Computed values

CaAlGe (space group P63/mmc) by anisotropic Eliashberg theory in PBEsol → superconducting transition temperature from anisotropic Eliashberg theory 0.0 K
tetragonal Ba2YCu3O6 (space group P4/mmm) by r2SCAN+rVV10 → maximum atomic magnetic moment μ_max 0.50 μ_B, magnetization 0.00 T, energy of the lowest non-ferromagnetic order relative to the ferromagnetic state -63 meV per magnetic atom [expt.: ordered moment 0.66 μB (for Cu, on the magnetic Cu site, the largest, by neutron diffraction)]
half-Heusler BiPtSc by PBEsol, harmonic → softest optical mode frequency at q = 0 in GGA-PBEsol (negative if unstable) 136 cm⁻¹, highest zone-centre vibrational frequency in PBEsol neglecting LO–TO splitting 201 cm⁻¹, PBEsol-calculated frequency of the lowest-lying cell-doubling phonon (negative for an unstable mode) 62 cm⁻¹, PBEsol minimum phonon frequency ω_min (negative if imaginary, otherwise set to 0) 0 cm⁻¹, highest phonon frequency calculated with PBEsol 241 cm⁻¹, average phonon frequency (PBEsol) 138 cm⁻¹
Cs₃H₃Pd (space group P4/mmm, no. 123) by HSE06 → theoretical smallest direct band-gap energy Eg,dir 2.00 eV